First-principles data

Task: estimate the DFT (PBEsol) result for RhPdAs (P4/nmm, #129).
Answer: intrinsic resistivity at 300 K 25.4 μΩ-cm

Q: What does DFT (r2SCAN) give for KCdP (P-6m2) (remark: without LO-TO splitting)?
A: The top zone-centre optical mode is 277 cm⁻¹.

Task: estimate the PET-OMat-S (machine-learned potential) result for HfMoSn₂S₈ (C2/m, #12) (at a pressure of 2 GPa) (remark: without LO-TO splitting).
Answer: top zone-centre optical mode 332 cm⁻¹

Task: estimate the DFT (r2SCAN) result for LiNbF₆ (C2/m, #12).
Answer: mean bond length between the Nb site and its 6 nearest neighbours 1.904 Å

Q: What does DFT (r2SCAN) give for LaCuN (P4/nmm, #129)?
A: The density is 7.050 g/cm^3, the mean nearest-neighbour distance is 2.163 Å, the cell length a is 3.670 Å, the c is 7.569 Å and the Cu-site bond distance averaged over the first neighbor shell is 2.016 Å.

Q: What does DFT (PBEsol) give for KZn₂AlS₄ (I-42m, #121) (remark: without LO-TO splitting)?
A: The top zone-centre optical mode is 453 cm⁻¹.

Task: estimate the DFT (r2SCAN) result for Hf₂CuAs₄ (P-4m2, #115).
Answer: phonon-limited basal-plane resistivity at 300 K 10.30 μΩ-cm, phonon-limited resistivity along the c axis at 300 K 112.7 μΩ-cm, electron-phonon interaction constant lambda 0.268 and electronic mean free path at T = 300 K 14.42 nm

Task: estimate the DFT (r2SCAN) result for SrAg₅ (P6/mmm, #191) (biaxial ε_∥ = +1.5%, (11-20) plane).
Answer: cell length a 5.730 Å, c 4.697 Å, density 7.923 g/cm^3, mean nearest-neighbour distance 2.905 Å, shortest Ag–neighbor distance in the first coordination shell 2.797 Å and distance from silver to the furthest atom in its first coordination sphere 2.888 Å
When unstrained SrAg5 (P6/mmm) is measured, a = 5.675, c = 4.619 Å (diffraction). When unstrained SrAg5 (hexagonal, P6/mmm) is measured, the density is 8.16 g/cm³.

Q: What does vdW-DF3-opt1 give for CrB₄ (Immm, #71) (biaxial ε_∥ = -0.8%, (001) plane)?
A: The V/N is 7.3 Å³/atom.
Measurements on unstrained CrB4 (Immm) find a volume of 7.48 Å³/atom (293 K, diffraction).

Task: estimate the DFT (r2SCAN) result for LiIBr₂ (P6₃/mmc, #194) (remark: doubtful).
Answer: ε_s 14.4

Task: estimate the SOGGA result for KLu₂NbO₆ (R3, #146) (remark: doubtful).
Answer: electron band mass 3.33 m₀

Task: estimate the HSEsol result for NaHS (C2).
Answer: calculated minimum direct band gap 4.262 eV

Task: estimate the GFN1-xTB (tight binding) result for InAlPAs (R3m, #160).
Answer: V/N 23.7 Å³/atom

Q: What does PET-OMat-S (machine-learned potential) give for cubic double perovskite Sr₂AlTaO₆ (ε_[001] = -1.2%, uniaxial) (remark: without LO-TO splitting)?
A: The top zone-centre optical mode is 841 cm⁻¹.

Task: estimate the SCAN result for CaMn₂As₂ (P-3m1, #164) (remark: not the ground state).
Answer: magnetic moment per atom 1.96 μ_B/atom

Q: What does DFT (r2SCAN) give for KMg4SbBi2 (P4/mmm) (+2.4% uniaxial strain along [001])?
A: The V/N is 32.0 Å³/atom.

Task: estimate the r2SCAN+D3(BJ) result for H2P2ZrO6 (P-3m1).
Answer: V/N 12.4 Å³/atom
In the lab, it shows a volume of 12.89 Å³/atom (diffraction).

Task: estimate the DFT (r2SCAN) result for LaCoGe₃ (I4mm, #107).
Answer: calculated VBM–CBM gap 0.00 eV
In experiments on it, the band gap is 0 eV (a metal, no gap).

Q: What does DFT (PBEsol) give for ZrTiTa₂Mo₆ (Amm2, #38) (-1.5% biaxial (001) strain at constant perpendicular cell length)?
A: The D(E) averaged from about 0.2 eV below to about 0.2 eV above E_F is 0.797 states/eV per atom, the energy relative to the unstrained structure is 11.17 meV atom⁻¹ and the average in-plane stress (σ_xx + σ_yy)/2 (tensile > 0) is -7.730 GPa.

Task: estimate the PBE0-1/3 result for BaSr₄O₅ (C2/m, #12).
Answer: calculated minimum direct band gap 5.926 eV

Q: What does DFT (r2SCAN) give for TiMoCu₂ (Imm2, #44)?
A: The V/N is 13.8 Å³/atom.

Q: What does DFT (r2SCAN) give for CdGa₂O₄ (P-42m, #111) (biaxial ε_∥ = +1.2%, (001) plane)?
A: The lowest optical phonon frequency at Γ (imaginary shown as negative) is 89.12 cm⁻¹, the average electronic part of the relative permittivity is 3.576 and the polarization-averaged long-wavelength refractive index is 1.891.

Q: What does PET-OMAD-S+D3(BJ) (machine-learned potential) give for Na3InI2Cl4 (P-1) (+1% biaxial strain in the (001) plane)?
A: The lowest optical phonon frequency at Γ (imaginary shown as negative) is 38.01 cm⁻¹.

Q: What does DFT (r2SCAN) give for alpha-Li₂O?
A: The V/N is 8.0 Å³/atom.
As measured, Li2O (Fm-3m) has a volume of 8.19 Å³/atom (diffraction).